DFT results

At the optB88-vdW level, CdSbBr [P21/m] shows an average volume per atom of 32.4 Å3/atom.
According to rev-vdW-DF2, Al6Pt4RhIr [I4/mmm] has an average volume per atom of 14.4 Å3/atom.
At the HISS+SOC level, Zn3Hg4Se2Te5 [R3m] shows an average volume per atom of 30.1 Å3/atom.
In experiments on GaS (P63/mmc), the volume is 21.57 Å³/atom (diffraction). According to PET-MAD-S 1.6+D3(BJ) (machine-learned potential), beta-gallium monosulfide [P63/mmc] has an average volume per atom of 21.2 Å3/atom.
At the GGA-PBEsol level, Al2CuRu [R3m] shows an average volume per atom of 13.7 Å3/atom.
Measurements on CdSe (P63mc) find a volume of 28.05 Å³/atom (diffraction). According to rVV10, zinc-blende CdSe [F-43m] has an average volume per atom of 30.0 Å3/atom.
At the GGA-PBEsol level, Ca2PdO4 [Cmmm] shows an average volume per atom of 14.1 Å3/atom.
According to PET-OMat-S (machine-learned potential), Ir2Ti2Ca [I4/mmm] has an average volume per atom of 19.7 Å3/atom.
At the MACE-MPA-0 (machine-learned potential) level, SnCuLa3Se7 [P63] (-2.4% biaxial strain in the (0001) plane) shows an average volume per atom of 26.9 Å3/atom.
According to r2SCAN+rVV10, InGeGaTe3 [C2] has an average volume per atom of 26.9 Å3/atom.
At the HSE06 level, LaSeO3H [P21/m] shows an average volume per atom of 19.4 Å3/atom.
According to EAM (force field), Cu2AgPt [Cmmm] (remark: doubtful: it relaxed to a cell whose proportions differ from the given one's by over 8%) has an average volume per atom of 13.5 Å3/atom.
At the HSE06 level, TiAg5 [P-62m] shows an average volume per atom of 17.3 Å3/atom.
According to PET-OMAD-S (machine-learned potential), ZnAg3La4 [P4/mmm] has an average volume per atom of 26.1 Å3/atom.
At the SCAN+rVV10 level, 211 MAX phase vanadium aluminium carbide (+3% uniaxial strain along [1-100]) shows an average volume per atom of 11.9 Å3/atom.
At the HSE06 level, AgHg2GaS4 [I-42m] (+1% biaxial strain in the (001) plane) shows an average volume per atom of 24.0 Å3/atom.